Computed values

Q: What does r²SCAN give for Ga2Pt2ScZn2 (space group R-3m, No. 166)?
A: The 3d-projected electron count per Sc site in the occupied bands is 2.1, the DOS-weighted average of E − EF over occupied Sc 3d states is -2.47 eV, the 5d-projected electron count per Pt site in the occupied bands is 9.1, the DOS-weighted average of E − EF over occupied Pt 5d states is -3.85 eV, the 3d-projected electron count per Zn site in the occupied bands is 9.9 and the DOS-weighted average of E − EF over occupied Zn 3d states is -7.49 eV.

Q: What does r²SCAN give for AuBa2Ga4Pt3 (space group P-4m2, No. 115)?
A: The C11 is 120 GPa, the C12 is 65.2 GPa, the C13 is 78.3 GPa, the C33 is 110 GPa, the C44 is 27.6 GPa and the C66 is 4.8 GPa.

Task: estimate the r²SCAN+rVV10 result for Cl6InRb2Tl (space group P21/c, No. 14).
Answer: cell volume per atom 31 Å3/atom

Task: estimate the r²SCAN result for GaTaV (space group Imma, No. 74).
Answer: smallest vanadium–vanadium separation d_min 2.48 angstrom, nearest-neighbour bond length d(V–Ga) 2.53 angstrom and nearest-neighbour bond length d(Ta–Ga) 2.92 angstrom

Task: estimate the r²SCAN shifted to the HSE06 gap result for CdCl2O2PbSr (space group Cm, No. 8).
Answer: direct optical absorption onset E_onset at 1 μm⁻¹ 4.01 eV, theoretical E_onset − Eg 0.02 eV, direct optical absorption onset E_onset at 10 μm⁻¹ 4.83 eV, optical absorption coefficient for vertical transitions at a wavelength of 589 nm 0.00 per μm and η_max of an ideal 0.5 μm thick solar cell (direct transitions only) 0.0 %

Q: What does r²SCAN give for LaNi (space group Pnma, No. 62)?
A: The absolute value of the nuclear quadrupole coupling constant of nickel is 19.7 MHz and the highest ν_NQR(Ni) is 9.93 MHz.

As measured, Cu2O7V2 (Fdd2) has a Néel temperature of 35 K (from the magnetisation, on a polycrystal).
Task: estimate the r²SCAN+U result for Cu2O7V2 (space group C2/m, No. 12).
Answer: Néel temperature TN 16 K, mean-field critical temperature 28 K, Curie–Weiss temperature -18 K, spin wave (SW) bandwidth WSW 15 meV and maximum magnon velocity v_max 9.2 km/s

Q: What does r²SCAN give for Mo2ScY (space group P4mm, No. 99)?
A: The ρλ along the worst axis is 17.8 ×10⁻¹⁶ Ω m².